According to PBEsol, Sr2AsBr [R-3m] has a density of 4.274 g/cm³, a mean distance to the nearest neighbour of 3.111 Å, a lattice constant a of 4.502 Å, a lattice constant c of 21.91 Å and a mean distance from the As site to its 6 nearest neighbours of 3.038 Å. At the PBE level, ZnSnSb2 [I-42d] shows a shear modulus (Hill average) of 22.69 GPa, a Young's modulus (Hill average) of 57.58 GPa, an elastic constant C11 of 61.98 GPa, an elastic constant C12 of 31.45 GPa, an elastic constant C13 of 30.95 GPa and an elastic constant C33 of 63.18 GPa. At the MACE-MPA-0 (machine-learned potential) level, MoTaCN [P4/mmm] shows a lowest optical phonon at the zone centre (negative if imaginary) of -121.4 cm⁻¹. According to PBEsol, CuAu-ordered GaAlN2 [P-4m2] has a mean electron effective mass of 0.25 electron masses. According to PET-OMAD-S (machine-learned potential), gamma-MoC [P-6m2] has a volume of 10.2 Å³ per atom. According to r²SCAN0, ordered Sn0.25Si0.75 [Fmm2] (-0.5% (001) biaxial strain) has a computed smallest direct gap of 1.667 eV. At the PBE level, Ga2AlAs3 [I-4m2] shows a mean electron effective mass of 0.06 electron masses. At the LDA level, half-Heusler ZrNiSn [F-43m] shows a volume of 18.1 Å³ per atom. As measured, ZrNiSn (F-43m) has a volume of 18.91 Å³/atom (diffraction).